GGA-PBE predicts that trigonal AlGa₅In₂N₈ (P3m1) (biaxial ε∥ = -0.8%, (0001) plane) has a lattice constant a of 3.265 Å, a lattice constant c of 21.67 Å, a density of 5.955 g/cm³, a mean distance to the nearest neighbour of 1.972 Å, a shortest distance from Al to its first shell of neighbours of 1.878 Å and a longest distance from Al to its first shell of neighbours of 1.968 Å.
r²SCAN gives trigonal CN₂Ti₂Zr (P3m1) (uniaxial [11̄00] strain of +2%) a lattice constant a of 3.160 Å, a lattice constant c of 7.566 Å, a density of 5.830 g/cm³, a mean distance to the nearest neighbour of 2.171 Å, a shortest distance from C to its first shell of neighbours of 2.161 Å and a longest distance from C to its first shell of neighbours of 2.277 Å.
GGA-PBEsol gives rhombohedral Na₂Nb₃S₆ (R32) (uniaxial [0001] strain of -1%) a lattice constant a of 5.797 Å, a lattice constant c of 42.74 Å, a density of 4.141 g/cm³, a mean distance to the nearest neighbour of 2.524 Å, a shortest distance from Nb to its first shell of neighbours of 2.460 Å and a longest distance from Nb to its first shell of neighbours of 2.476 Å.
GGA-PBE predicts that orthorhombic Al₆Co₄Fe₂Tm (Immm) has a lattice constant a of 5.032 Å, a lattice constant b of 8.342 Å and a lattice constant c of 8.447 Å.
r²SCAN gives K3Cu3As2 (R-3m) (+1.5% biaxial strain in the (0001) plane) a lattice constant a of 5.830 Å, a lattice constant c of 20.31 Å, a density of 3.814 g/cm³, a mean distance to the nearest neighbour of 2.760 Å, a shortest distance from K to its first shell of neighbours of 3.337 Å and a longest distance from K to its first shell of neighbours of 3.800 Å.
rVV10 predicts that GaAlB2N4 (Pmm2) has a lattice constant a of 2.797 Å, a lattice constant b of 6.368 Å, a lattice constant c of 5.059 Å, a density of 3.213 g/cm³ and a mean distance to the nearest neighbour of 1.547 Å.
GGA-PBE predicts that MgCdZn4O6 (P3m1) has a lattice constant a of 3.335 Å, a lattice constant c of 16.28 Å, a density of 5.233 g/cm³ and a mean distance to the nearest neighbour of 2.012 Å.
r²SCAN gives monoclinic Ge₆SeTe₅ (Cm) (biaxial ε∥ = +2%, (001) plane) a lattice constant a of 7.892 Å, a lattice constant b of 4.234 Å, a lattice constant c of 20.09 Å, a density of 5.710 g/cm³, a mean distance to the nearest neighbour of 2.744 Å and a shortest distance from Ge to its first shell of neighbours of 2.572 Å.
r²SCAN gives rhombohedral GeN₈Si₅ (R3̄m) a lattice constant a of 5.519 Å, a lattice constant c of 13.58 Å, a density of 4.522 g/cm³ and a mean distance to the nearest neighbour of 1.814 Å.
rev-vdW-DF2 predicts that rhombohedral BrMn₂P (R3m) has a lattice constant a of 3.472 Å, a lattice constant c of 22.26 Å, a density of 4.731 g/cm³, a mean distance to the nearest neighbour of 2.373 Å, a shortest distance from P to its first shell of neighbours of 2.202 Å and a longest distance from P to its first shell of neighbours of 2.202 Å.
GGA-PBEsol gives hexagonal SiO₂ (silicon(IV) oxide) (P6₂22) (biaxial ε∥ = -2%, (0001) plane) a lattice constant a of 4.984 Å, a lattice constant c of 5.697 Å, a density of 2.442 g/cm³, a mean distance to the nearest neighbour of 1.612 Å, a shortest distance from O to its first shell of neighbours of 1.612 Å and a longest distance from O to its first shell of neighbours of 1.612 Å. Measurements on unstrained SiO2 (β-quartz, P6222) find a density of 2.533 g/cm³. Measurements on unstrained SiO2 (β-quartz, P6422) find a = 4.99, c = 5.45 Å (high-temperature form).
PBE+U predicts that CoBiO4 (Imma) has a lattice constant a of 5.688 Å, a lattice constant b of 6.819 Å and a lattice constant c of 8.560 Å.
DFT-LDA gives triclinic AlGa₂InN₆Y₂ (P1) a lattice constant a of 5.237 Å, a lattice constant b of 5.915 Å, a lattice constant c of 5.934 Å, a density of 5.649 g/cm³, a mean distance to the nearest neighbour of 1.974 Å and a shortest distance from Y to its first shell of neighbours of 2.210 Å.
PBE+D3(BJ) gives hexagonal MoSSe (P6̄m2) (biaxial ε∥ = +1%, (0001) plane) a lattice constant a of 3.242 Å, a lattice constant c of 12.36 Å, a density of 6.111 g/cm³, a mean distance to the nearest neighbour of 2.471 Å, a shortest distance from Mo to its first shell of neighbours of 2.421 Å and a longest distance from Mo to its first shell of neighbours of 2.521 Å.
GGA-PBEsol predicts that Fe (Fm-3m) (remark: doubtful) has a lattice constant a of 3.403 Å, a density of 9.411 g/cm³ and a mean distance to the nearest neighbour of 2.406 Å. Experimentally, Fe (Fm-3m) has a = 3.59 Å (γ, fcc). Experimentally, Fe (α, bcc, Im-3m) has a density of 7.87 g/cm³ (298 K).
GGA-PBEsol gives orthorhombic LaFeO₃ (lanthanum iron oxide) (Pnma) (biaxial ε∥ = +2.25%, (010) plane) a lattice constant a of 5.508 Å, a lattice constant b of 7.497 Å, a lattice constant c of 5.570 Å, a density of 7.010 g/cm³, a mean distance to the nearest neighbour of 2.045 Å and a shortest distance from Fe to its first shell of neighbours of 1.909 Å. In experiments on LaFeO3 (Pnma), a = 5.551, b = 7.854, c = 5.545 Å (powder XRD, on the paper's own axes). In experiments on unstrained LaFeO3 (orthorhombic perovskite, Pbnm, Pnma), the density is 6.705 g/cm³ (powder, XRD Rietveld refinement).
GGA-PBEsol predicts that Ni3Sn2Bi2 (Cm) (-3% biaxial strain in the (010) plane) has a lattice constant a of 12.06 Å, a lattice constant b of 4.231 Å, a lattice constant c of 5.215 Å, a density of 10.75 g/cm³, a mean distance to the nearest neighbour of 2.591 Å and a shortest distance from Bi to its first shell of neighbours of 2.574 Å.
PBE+U gives Fe3NiCr2O8 (C2/m) a lattice constant a of 10.45 Å, a lattice constant b of 5.971 Å, a lattice constant c of 10.46 Å and a β of the conventional cell of 110.0 °.
r²SCAN gives tetragonal Ba₂O₆SnTi (P4/mmm) (biaxial ε∥ = +1.6%, (001) plane) a lattice constant a of 5.836 Å, a lattice constant c of 4.036 Å, a density of 6.490 g/cm³, a mean distance to the nearest neighbour of 2.189 Å, a shortest distance from Ba to its first shell of neighbours of 2.887 Å and a longest distance from Ba to its first shell of neighbours of 2.918 Å.
GGA-PBEsol predicts that monoclinic GeO₆Si₂ (C2) (biaxial ε∥ = +1%, (001) plane) has a lattice constant a of 8.756 Å, a lattice constant b of 4.976 Å, a lattice constant c of 5.493 Å, a density of 3.120 g/cm³, a mean distance to the nearest neighbour of 1.639 Å and a shortest distance from O to its first shell of neighbours of 1.623 Å.
PBE+D3(BJ) gives WSSe (P-3m1) a lattice constant a of 3.214 Å, a lattice constant c of 12.46 Å, a density of 8.787 g/cm³, a mean distance to the nearest neighbour of 2.452 Å, a shortest distance from S to its first shell of neighbours of 2.413 Å and a longest distance from S to its first shell of neighbours of 2.413 Å.
GGA-PBE predicts that orthorhombic FeMnNiPt (Pmmm) (biaxial ε∥ = +1.6%, (010) plane) has a lattice constant a of 3.724 Å, a lattice constant b of 3.690 Å, a lattice constant c of 3.857 Å, a density of 11.42 g/cm³, a mean distance to the nearest neighbour of 2.621 Å and a shortest distance from Pt to its first shell of neighbours of 2.621 Å.
PBE+U predicts that monoclinic F₄KNi (C2/m) has a lattice constant a of 10.67 Å, a lattice constant b of 10.67 Å, a lattice constant c of 5.868 Å and a β of the conventional cell of 90.00 °.
GGA-PBE predicts that orthorhombic Ge₂O₈SiSn (Pmmm) (biaxial ε∥ = -0.75%, (001) plane) has a lattice constant a of 2.922 Å, a lattice constant b of 6.320 Å, a lattice constant c of 6.442 Å, a density of 5.864 g/cm³, a mean distance to the nearest neighbour of 1.880 Å and a shortest distance from O to its first shell of neighbours of 1.829 Å.
GGA-PBE predicts that rhombohedral Al₂GaInO₆ (R3) (uniaxial [0001] strain of +0.8%) has a lattice constant a of 5.046 Å, a lattice constant c of 13.85 Å, a density of 5.458 g/cm³, a mean distance to the nearest neighbour of 1.931 Å, a shortest distance from Ga to its first shell of neighbours of 1.952 Å and a longest distance from Ga to its first shell of neighbours of 2.186 Å.
GGA-PBEsol gives monoclinic Cd₂MoO₈W (P2) (uniaxial [001] strain of +1.2%) a lattice constant a of 5.003 Å, a lattice constant b of 5.859 Å, a lattice constant c of 5.104 Å, a density of 7.024 g/cm³, a mean distance to the nearest neighbour of 1.898 Å and a shortest distance from Mo to its first shell of neighbours of 1.771 Å.
GGA-PBE predicts that In7PAs3Sb3 (Imm2) (-2% biaxial strain in the (001) plane) has a lattice constant a of 4.406 Å, a lattice constant b of 4.406 Å, a lattice constant c of 45.25 Å, a density of 5.386 g/cm³, a mean distance to the nearest neighbour of 2.702 Å and a shortest distance from As to its first shell of neighbours of 2.684 Å.
GGA-PBEsol predicts that cubic perovskite PbMoO3 (Pm-3m) (at 2 GPa) has a lattice constant a of 3.958 Å, a density of 9.408 g/cm³ and a mean distance to the nearest neighbour of 2.143 Å. When PbMoO3 (Pm-3m) at ambient pressure is measured, a = 3.999 Å (neutron powder diffraction at room temperature).
GGA-PBEsol gives rhombohedral CoCu₂Ni₂ (R3̄m) a lattice constant a of 2.471 Å, a lattice constant c of 30.43 Å, a density of 9.394 g/cm³, a mean distance to the nearest neighbour of 2.448 Å, a shortest distance from Co to its first shell of neighbours of 2.433 Å and a longest distance from Co to its first shell of neighbours of 2.471 Å.
r2SCAN+D3(BJ) gives monoclinic SnCl₄ (tetrachlorostannane) (P2/c) (biaxial ε∥ = +2.4%, (001) plane) a lattice constant a of 6.458 Å, a lattice constant b of 7.365 Å, a lattice constant c of 6.161 Å, a density of 3.139 g/cm³, a mean distance to the nearest neighbour of 2.396 Å and a shortest distance from Cl to its first shell of neighbours of 2.322 Å.
GGA-PBEsol predicts that tetragonal zinc(II) fluoride (at a pressure of 2.5 GPa) has a lattice constant a of 4.676 Å, a lattice constant c of 3.119 Å, a density of 5.035 g/cm³, a mean distance to the nearest neighbour of 2.006 Å and a shortest distance from Zn to another atom of 2.006 Å. As measured, ZnF2 (P42/mnm) at ambient pressure has a = 4.703, c = 3.134 Å (296 K). As measured, ZnF2 (tetragonal, P42/mnm) at ambient pressure has a density of 4.84 g/cm³.
GGA-PBEsol gives cubic IrO₆Pb₂Sr (Fm3̄m) (at a pressure of 9 GPa) a lattice constant a of 8.230 Å, a density of 9.415 g/cm³, a mean distance to the nearest neighbour of 2.113 Å, a shortest distance from Sr to its first shell of neighbours of 2.252 Å, a longest distance from Sr to its first shell of neighbours of 2.252 Å and a change in volume of -6.234 %.